{"compound": "La4CuPtO8", "space_group": "Cmmm, No. 65", "method": "MACE-MPA-0 (machine-learned potential)", "atomic volume [Å3/atom]": 15.2}
{"compound": "MgCd2O3", "space_group": "P3m1", "system": "(11-20) surface, 7.0 Å film", "method": "r²SCAN", "valence band maximum below the vacuum level [eV]": 5.74}
{"compound": "Mn2NiAg", "space_group": "P4/mmm, No. 123", "method": "MACE-MPA-0 (machine-learned potential)", "frequency of the lowest Γ-point optical mode (negative values denote imaginary frequencies) [1/cm]": 106.0}
{"compound": "(110) LiCaMg2 surface", "space_group": "P4/mmm, No. 123", "system": "10.2 Å film", "method": "GGA-PBE", "average nearest-neighbour interatomic distance [Å]": 3.101, "distance between the top and bottom atomic planes of the slab [Å]": 8.134, "min. internuclear distance [Å]": 2.973}
{"compound": "(100) GaAl2 surface", "space_group": "C2/m, No. 12", "system": "14.0 Å film", "method": "GGA-PBEsol", "average nearest-neighbour interatomic distance [Å]": 2.830, "distance between the top and bottom atomic planes of the slab [Å]": 11.87, "min. internuclear distance [Å]": 2.827}
{"compound": "BiSbTe3", "space_group": "R3m, No. 160", "system": "two-dimensional (2D) nanosheet, 1 layer", "method": "PBE+D3", "cleavage energy E_cl [J m⁻²]": 0.40}
{"compound": "Zr3NbC4", "space_group": "R-3m", "system": "N substituting for C (next to 6 Zr), 1 in 16", "method": "r²SCAN", "electronic DOS in a window of about ±0.4 eV centered on the Fermi energy [states/eV per atom]": 0.227}
{"compound": "Si6SnGe5", "space_group": "P31m", "method": "GGA-PBE", "remark": "doubtful: it includes the strain energy of another functional's geometry", "mixing enthalpy with respect to P63mc SiSn and P63mc SiGe [meV atom⁻¹]": 10.73}
{"compound": "SiC2O6", "space_group": "C222", "method": "PBE+D3", "remark": "doubtful", "average electron effective mass [m₀]": 0.62}
{"compound": "B1 InAs", "method": "PBE+D3(BJ)", "electronic DOS in a window of about ±0.2 eV centered on the Fermi energy [states/eV per atom]": 0.556, "mean Fermi speed [10⁵ m/s]": 8.430}
{"compound": "TiMoN", "space_group": "Imma", "system": "(110) surface, 4.5 Å film", "method": "GGA-PBEsol", "electron work function [eV]": 3.70}
{"compound": "Li2CO3", "space_group": "C2/m", "expt.": "Li2CO3 (C2/c): optical gap 7.5 eV (roughly, between 7.1 and 7.6 eV by the onset's assumed shape, at 295 K, by reflection electron energy loss spectroscopy)", "method": "RPBE+D3", "computed VBM–CBM gap [eV]": 4.60}
{"compound": "AlScO3", "space_group": "P3m1", "system": "sheet, 1 layer", "method": "DFT-LDA", "remark": "doubtful: it includes the strain energy of another functional's geometry", "ΔH_f [eV per atom]": -3.40}
{"compound": "TiSiC2", "space_group": "P3m1, No. 156", "method": "GGA-PBE", "remark": "without LO-TO splitting", "top zone-centre optical mode [1/cm]": 809}
{"compound": "β-Ga2O3", "space_group": "C2/m", "system": "(100) surface, 17.9 Å film", "method": "GGA-PBE", "valence band maximum below the vacuum level [eV]": 7.02}
{"compound": "(100) PtNiGe2 surface", "space_group": "Pmn2_1, No. 31", "system": "3.6 Å film", "method": "DFT-LDA", "average nearest-neighbour interatomic distance [Å]": 2.433, "distance between the top and bottom atomic planes of the slab [Å]": 2.737, "min. internuclear distance [Å]": 2.433}
{"compound": "(010) GeSi2 surface", "space_group": "Imm2, No. 44", "system": "5.9 Å film, hydrogen-capped", "method": "GGA-PBE", "film thickness t between the outermost non-hydrogen atom centers [Å]": 3.860, "d_min (non-H atoms only) [Å]": 2.360}
{"compound": "Ti", "system": "(0001) film, about 12 Å thick", "method": "WC", "electronic DOS in a window of about ±0.2 eV centered on the Fermi energy [states/eV per atom]": 1.410}
{"compound": "Ti4CN", "space_group": "Cmmm, No. 65", "system": "neutral Va_N, 24-atom cell", "method": "r²SCAN", "electronic DOS in a window of about ±0.4 eV centered on the Fermi energy [states/eV per atom]": 0.605}
{"compound": "strontianite (SrCO3)", "space_group": "Pnma, No. 62", "expt.": "volume 12.95 Å³/atom (diffraction)", "method": "MACE-MPA-0 (machine-learned potential)", "atomic volume [Å3/atom]": 13.5}
{"compound": "PbGeSi6C6Sn2", "space_group": "Pm, No. 6", "method": "PET-OMAD-S (machine-learned potential)", "atomic volume [Å3/atom]": 15.6}
{"compound": "(001) scheelite HfGeO4 surface", "system": "7.9 Å film", "method": "GGA-PBE", "average nearest-neighbour interatomic distance [Å]": 1.858, "distance between the top and bottom atomic planes of the slab [Å]": 7.124, "min. internuclear distance [Å]": 1.806}
{"compound": "(010) CoPdNi2 surface", "space_group": "C2/m, No. 12", "system": "5.2 Å film", "method": "GGA-PBE", "electronic DOS in a window of about ±0.2 eV centered on the Fermi energy [states/eV per atom]": 1.452, "spin polarization near the Fermi level [%]": -82.85, "highest spin magnetic moment among all atomic sites [Bohr magnetons]": 2.042}
{"compound": "GeSn2N4", "space_group": "Pm, No. 6", "method": "HSE06@PBE", "computed widest gap in the density of states around E_F [eV]": 1.420, "computed ε(lowest unoccupied) − ε(highest occupied) [eV]": 1.420}